Simulation summary

In3Ga2AlSb6 in P3m1 | PET-OMat-S+D3(BJ) (machine-learned potential) | enthalpy of formation: -0.03 eV per atom
Ge2BiSb3S8 in C222 | PBEsol | theoretical density: 5.062 g/cm3 | nearest-neighbor distance averaged over all atoms: 2.672 Å | unit cell dimension a: 7.704 Å | lattice constant b: 10.79 Å | cell length c: 7.706 Å | mean first-shell distance at the S site: 2.717 Å
TiTaC2 in R-3m, on the lattice of ScTaC2 | PBEsol | N(E) within ~0.2 eV of E_F: 0.330 states/eV per atom | ⟨v_F⟩: 6.291 10⁵ m/s
Ag4In in P-6m2 | PBE+D4 (remark: doubtful: it includes the strain energy of another functional's geometry) | enthalpy of formation: 0.04 eV per atom
Mg6As2BiSb in Ama2 | r²SCAN | direction-averaged hole mass m_h (harmonic mean): 0.274 m_e
LaYAl2O6 in R32, -0.75% biaxial strain in the (10-10) plane | PBE | mean atomic volume: 10.7 Å3/atom
Pb2SnTiO6 in P2_1/c, -1.5% biaxial strain in the (001) plane | PBEsol | theoretical smallest valence-to-conduction band gap at the same k-point: 1.432 eV
CsLaV2O7 in P4/mmm | r²SCAN | largest local magnetic moment (spin contribution): 0.000 μB
SnSi3Ge4 in Cm, +1.6% biaxial strain in the (001) plane, other dimensions held | PBE | energy difference ΔE with respect to the unstrained lattice: 5.685 meV per atom | average in-plane stress (tensile positive): 2.401 GPa
Ce2ZrO6 in P-3m1 | PBE | theoretical energy band gap: 1.90 eV
pyrite-type tin dioxide | PBE | total energy with respect to the rutile-type structure: 104.7 meV per atom
Ti8Si5Ge3 in P2/m | PBEsol | mean atomic volume: 14.7 Å3/atom
Fe in Fm-3m | optB86b-vdW (remark: doubtful) | elastic stiffness constant C44: 254.1 GPa | Hill-averaged Poisson ratio: 0.251 | longitudinal sound speed in the polycrystalline material: 7.676 km s⁻¹ | v_t (polycrystal): 4.426 km s⁻¹ | θ_D from elastic constants: 678.2 K; vs experiment: Fe (Im-3m): longitudinal speed of sound 5957 m/s (293 K, soft iron), transverse speed of sound 3.24 km/s (polycrystal, 295 K); Fe (α, Im-3m): Poisson's ratio 0.28 (293 K), Debye temperature 470 K
alpha-magnesium, -1.5% biaxial strain in the (10-10) plane | PBE (remark: without LO-TO splitting) | highest-frequency Γ mode without LO–TO splitting: 258 cm⁻¹; vs experiment: unstrained Mg (hcp, P63/mmc): highest zone-centre phonon 7.23 THz (290 K, Γ3+ mode, from force-constant fit to measured phonon data)
SrFe3Ni6As5 in P63/mmc | PBE | mean atomic volume: 14.5 Å3/atom
HfZrNb2N4 in Pmm2 | PET-MAD-S 1.6 (machine-learned potential) | enthalpy of formation: -1.66 eV per atom